Simulation summary

Ir1 La1 Zn1 (space group P-6m2), +2.4% axial strain in the [1-100] direction; r2SCAN; mean transverse normal strain -1.148 %
C2 Ge6 Si7 Ta1 (space group Imm2); HSE06; DOS within ~0.4 eV of E_F 0.175 states/eV per atom
Be1 C1 N2 (space group I-42d), 6 GPa; r2SCAN; atomic volume 9 Å³/atom
Li2ZnScInSe4S (space group Cm); PBEsol; hole effective mass (harmonic mean over directions) 0.711 m0; modulus of rigidity (Hill average) 13.29 GPa; aggregate Young's modulus Y (VRH) 35.80 GPa; highest Γ-point phonon frequency of the simulation cell 381.6 cm^-1; energy of mixing ΔE_mix (reference states: Li2ZnIn2Se4S and Li2ZnSc2Se4S, both in space group Cm) -8.137 meV/atom; Voigt-Reuss-Hill Poisson ratio ν_VRH 0.346
Nb1 Si1 Ti1 (space group I4/mmm); PET-MAD-S 1.6 (machine-learned potential); min. optical phonon freq. at Γ (imag. as negative) 129.0 cm^-1
In1 Ru2 Ta1 (space group Fm-3m); HSE06 (remark: doubtful); calculated lowest direct band-gap energy E_dir 0.465 eV
Ba2AlNbO6 (barium aluminum niobate) (space group Fm-3m); r²SCAN+D3(BJ)-ATM (remark: doubtful); electron effective mass m* 1.07 m0
Al4 Ni1 Pd1 Ru4 (space group Amm2), -1% axial strain in the [001] direction; WC; DOS within ~0.2 eV of E_F 1.081 states/eV per atom
Al2 Ga1 Sb3 (space group C2221); r2SCAN; atomic volume 29 Å³/atom
Sr2AgAuAsPO8 (space group Amm2); r2SCAN; hole effective mass (harmonic mean over directions) 1.707 m0; highest Γ-point phonon frequency of the simulation cell 993.0 cm^-1; energy of mixing ΔE_mix (reference states: Sr2Ag2AsPO8 and Sr2Au2AsPO8, both in space group Amm2) 7.03 meV/atom
Al2 Cs2 N2 S1 (space group C2/m); PBEsol (remark: doubtful); hole effective mass (harmonic mean over directions) 0.932 m0
La4Sc (space group R-3m), at 0.5 GPa; r2SCAN; DOS within ~0.2 eV of E_F 1.489 states/eV per atom
Cu2 Ir1 Mn1 (space group I4/mmm); HSE06; min. optical phonon freq. at Γ (imag. as negative) 143.6 cm^-1
Cd2 Cl7 K3 (space group I4/mmm); PBEsol (remark: without LO-TO splitting); maximum zone-center phonon frequency (no LO-TO splitting) 252 cm^-1
Mg3Sr (space group Fm-3m); MS-B86bl; atomic volume 29 Å³/atom
antifluorite dipotassium telluride, +1.5% axial strain in the [001] direction; HSE06; atomic volume 46 Å³/atom; vs expt.: unstrained K2Te (Fm-3m): volume = 45.15 Å³/atom (diffraction)
zinc-blende indium monoantimonide, biaxially strained by +2% in the (001) plane; PBEsol; calculated energy gap 0.0 eV; vs expt.: unstrained InSb (ZnS type, F-43m): band gap = 0.17 eV (298 K)
C1 Sn1 Ti1 Zr1 (space group P63mc), constrained to the ScZrSnC lattice; PBEsol+DMFT; largest lasting magnetic moment of any d shell in the paramagnetic regime 0.118 μ_B; largest instantaneous d-shell magnetic moment 1.569 μ_B; m*/m_band 1.080
Cd1 O4 Zn3 (space group Pm-3m); r2SCAN (remark: doubtful: the gap is so narrow that the bands may be crossed or inverted); calculated energy gap 0.1 eV; vs expt.: Cd1 O4 Zn3 (alloy, P63mc): band gap = 2.46 eV (film, near-band-edge luminescence)
C3 Mo4 (space group R3m); PET-OMat-S (machine-learned potential); elastic stiffness constant C44 96.26 GPa; Voigt-Reuss-Hill Poisson ratio ν_VRH 0.323; longitudinal wave speed c_L in a polycrystal 6.938 km s⁻¹; shear sound speed (polycrystalline) 3.548 km s⁻¹; Debye temperature derived from elastic moduli 527.8 K
Ag2 Ba2 Br2 Se1 Te1 (space group P4mm); PBEsol; electron effective mass m* 0.33 m0
C3 Ge4 Pb1 (space group P3m1); PBEsol; DOS within ~0.2 eV of E_F 0.222 states/eV per atom; modulus of rigidity (Hill average) 47.14 GPa; aggregate Young's modulus Y (VRH) 122.1 GPa; elastic stiffness constant C11 156.5 GPa; elastic stiffness constant C12 89.72 GPa; elastic stiffness constant C13 38.94 GPa
As1 P3 Se2 Te4 (space group Cm); HSE06+D3(BJ); atomic volume 23 Å³/atom
Mg2 O3 Zn1 (space group Immm); LDA; atomic volume 9 Å³/atom
Au1 Bi1 Pb1 (space group F-43m); SCAN+rVV10; atomic volume 28 Å³/atom
F1 Lu1 S1 (space group P4/nmm); HSE06; highest Γ-point phonon frequency of the simulation cell 385.5 cm^-1
Al1 In1 Sb2 (space group R3m), biaxially strained by +1.5% in the (0001) plane; LDA; atomic volume 32 Å³/atom
A15 Ti3Pt, biaxially strained by +2% in the (111) plane; PET-OMAD-S (machine-learned potential); atomic volume 16 Å³/atom; vs expt.: unstrained Ti3Pt (Pm-3n): volume = 15.91 Å³/atom (diffraction)
NbIrNiZn (space group I-4m2); LDA; ΔE_f -0.4 eV atom⁻¹
WGeSi (space group Cmmm); r2SCAN; electron-phonon coupling constant λ 0.102; mean free path l_e of conduction electrons at room temperature 34.39 nm
Br5 I1 Mg1 Th1 (space group Cm); r²SCAN+rVV10 (remark: doubtful); electron effective mass m* 4.42 m0
L12 VRh3, +2.4% axial strain in the [001] direction; PET-MAD-S 1.6 (machine-learned potential) (remark: without LO-TO splitting); maximum zone-center phonon frequency (no LO-TO splitting) 234 cm^-1